DFT results

LDA predicts that Cd4SeTeS2 in Amm2 has a V/N of 27.3 Å3/atom. HSE06 gives LiLa2NbO6 in P2_1/c (under biaxial strain of +2.4% in the (001) plane) an a-axis lattice constant of 5.734 Å, a b of 5.930 Å, a lattice constant c of 9.616 Å, a ρ of 5.968 g/cm3, a mean nearest-neighbour (NN) spacing of 2.078 Å and a smallest first-neighbour distance of lanthanum of 2.409 Å. As measured, LiLa2NbO6 (P21/c) has a = 5.603, b = 5.763 Å (3.5 K, neutron powder diffraction, on the paper's own axes).